DFT results

CHGNet 0.3.0 (machine-learned potential) gives WCs2OBr5 [I4mm] a V/N of 37.5 A^3/atom.

PET-OMat-S (machine-learned potential) gives V3CP [Cmcm] ((001) plane strained biaxially by -0.5%) a V/N of 11.3 A^3/atom.

GGA-PBEsol gives WO3 [P-421m] a V/N of 14.0 A^3/atom. When WO3 (P21/c) is measured, the volume is 13.24 Å³/atom (diffraction).

optPBE-vdW gives 413 MAX phase AlTi4N3 a V/N of 11.5 A^3/atom. Experiment gives it a volume of 11.33 Å³/atom (diffraction).

GGA-PBEsol gives AgSi2AsP2 [Cc] a V/N of 20.0 A^3/atom.

DFT-LDA gives MgCo2Si [Fm-3m] a V/N of 10.8 A^3/atom.

GGA-PBEsol predicts that Sn2Ag2Sr [Pmmn] has a V/N of 24.7 A^3/atom. In the lab, Sn2Ag2Sr (I4/mmm) shows a volume of 25.58 Å³/atom (diffraction).

r²SCAN gives molybdenum diphosphide [C2/m] a V/N of 14.6 A^3/atom.

r²SCAN predicts that HgAlN3O6 [R3] has a V/N of 19.4 A^3/atom.

TPSS gives ZrSrTeO6 [P312] (at a pressure of 9 GPa) a V/N of 13.9 A^3/atom.

r²SCAN predicts that NiTiGe [P-62m] (at a pressure of 10 GPa) has a V/N of 13.0 A^3/atom.

r²SCAN gives pre-perovskite lead titanium oxide [I4/m] a V/N of 14.7 A^3/atom. In the lab, it shows a volume of 14.65 Å³/atom (293 K, diffraction).

MACE-MPA-0 (machine-learned potential) gives SnC2Si13 [P-42m] a V/N of 18.1 A^3/atom.

GGA-PBEsol predicts that K2InYI6 [R3] has a V/N of 44.9 A^3/atom.

PET-OMat-S (machine-learned potential) gives Rh5Ta3 [Cmmm] ((010) plane strained biaxially by +2.4%) a V/N of 15.7 A^3/atom.

BEEF-vdW predicts that Cu2GeSSe2 [Cmc21] has a V/N of 21.7 A^3/atom.

r²SCAN predicts that Cu2C2N2SeS [P3m1] has a V/N of 18.3 A^3/atom.

CHGNet 0.3.0 (machine-learned potential) predicts that Mn8Co4Fe [C2/m] (at a pressure of 8 GPa) has a V/N of 10.3 A^3/atom.

PET-OMat-S (machine-learned potential) predicts that Ga7P4Sb3 [R3m] has a V/N of 24.6 A^3/atom.

DFT-LDA gives Na2SeS [P63mc] a V/N of 21.8 A^3/atom.

r²SCAN predicts that CsAsS3 [Immm] has a V/N of 32.5 A^3/atom.

r²SCAN gives Cu2CdSnS3Se [Cm] (Cm order with 67% unlike pairs) a V/N of 22.0 A^3/atom.

r²SCAN predicts that InMnHf2 [P4/mmm] has a V/N of 18.4 A^3/atom.

rev-vdW-DF2 predicts that h-boron nitride (under uniaxial strain of +1.5% in the [1-100] direction) has a V/N of 9.0 A^3/atom. Experimentally, unstrained BN (P63/mmc) has a volume of 9.04 Å³/atom (diffraction).